DFT results

Formula	Space group	Case	Theory	Remark	Result	experiment
Ga5P4Sb	Imm2	-0.5% biaxial strain in the (100) plane	PET-MAD-S 1.6 (machine-learned potential)	-	lowest optical phonon at the zone centre (negative if imaginary) 62.83 cm⁻¹	-
Sn3ZnSeTe3	Amm2	-	r²SCAN	-	volume 31.0 Å³/atom	-
AgPt6Mg	Fm-3m, cubic	-	PET-OMAD-S (machine-learned potential)	-	shear modulus (Hill average) 77.31 GPa; Young's modulus (Hill average) 208.1 GPa; elastic constant C11 289.4 GPa; elastic constant C12 192.7 GPa; elastic constant C44 105.9 GPa; Poisson's ratio (Hill average) 0.346	-
TaLuSe4	P2/c, monoclinic	-	HSE06	-	theoretical smallest direct gap 1.204 eV	-
NbTa2AsP2	Cc, monoclinic	-	r²SCAN	-	density 10.02 g/cm³; mean distance to the nearest neighbour 2.545 Å; lattice constant a 11.52 Å; lattice constant b 4.766 Å; lattice constant c 9.173 Å; β of the conventional cell 128.8 °	-
Cu4Pt2Ba	I4/mmm, tetragonal	-	LDA	-	density of states within about 0.2 eV of the Fermi level 0.389 states/eV per atom	-
Au5Co	Cmmm, orthorhombic	-	BLYP	not the ground state; doubtful: it includes the strain energy of another functional's geometry	energy of formation 0.19 eV/atom	-
ordered ScSe0.75S0.25	Pm-3m, cubic	-	LDA	-	longitudinal speed of sound in a polycrystal 5.867 km/s; transverse speed of sound in a polycrystal 3.233 km/s; elastic Debye temperature 405.9 K	-
PtZrSe2Te2	P3m1, trigonal	-	rVV10	-	elastic constant C33 40.06 GPa; elastic constant C44 17.10 GPa; Poisson's ratio (Hill average) 0.249	-
tetragonal YSi2	-	biaxial ε∥ = -1.5%, (110) plane	r2SCAN+SOC	-	volume 18.8 Å³/atom	unstrained YSi2 (P6/mmm): volume = 17.53 Å³/atom (diffraction)
ordered MgSe0.6Te0.4	Imm2, orthorhombic	-	mBJ	-	hole mass (harmonic mean over directions) 0.746 m_e	-
ZnSrO2	Pnma, orthorhombic	under 4 GPa	rigid-ion Morse (force field)	without LO-TO splitting	top optical phonon 781 cm-1	-
BiInS3	R-3	-	r2SCAN+D3(BJ)	-	hole mass (harmonic mean over directions) 1.132 m_e	-
Rh5Ti	Cmmm, orthorhombic	under 10 GPa	HSE06	-	volume 13.2 Å³/atom	-
Sb2O3	P21/c, monoclinic	biaxial ε∥ = -3.6%, (010) plane	DD-RSH-CAM	-	theoretical band gap 3.74 eV	unstrained Sb2O3 (senarmontite, Fd-3m): band gap = 4.2 eV
Zn3Cd3S2Te4	Cm, monoclinic	biaxial ε∥ = +1.5%, (001) plane	HSE06	-	lowest optical phonon at the zone centre (negative if imaginary) 28.47 cm⁻¹	-
Cd6Se5S	P31m, trigonal	-	HSE06	doubtful: it includes the strain energy of another functional's geometry	energy of mixing from CdS and CdSe in the P63mc structure 1.945 meV/atom	-
ordered GeS0.4Se0.4Te0.2	R3m, rhombohedral	-	revTPSS	doubtful: it includes the strain energy of another functional's geometry	energy of formation -0.20 eV/atom	-
ZrBi2PbO6	R3, rhombohedral	-	MACE-MPA-0 (machine-learned potential)	-	bulk modulus 54 GPa	-
CsCl-type InPd	-	biaxial ε∥ = +2%, (111) plane	M06-SX	-	theoretical band gap 0.00 eV	unstrained InPd (B2, Pm-3m): band gap = 0 eV (a metal, no gap)
Al3Rh2Ru	P4/mmm, tetragonal	-	AM05+SOC	-	theoretical band gap 0.00 eV	-
Ga2Se2S	Cm	-1.5% biaxial strain in the (100) plane	PET-OMAD-S+D3(BJ) (machine-learned potential)	-	energy relative to the unstrained cell 4.313 meV/atom; mean in-plane stress, positive in tension -2.254 GPa	-
LiN3	R-3m, rhombohedral	-	PBEsol	-	mean electron mass 1.62 m_e	-
Ta2SrBa3O9	P-3m1, trigonal	biaxial ε∥ = +1.2%, (10-10) plane	HISS	-	theoretical band gap 5.78 eV	-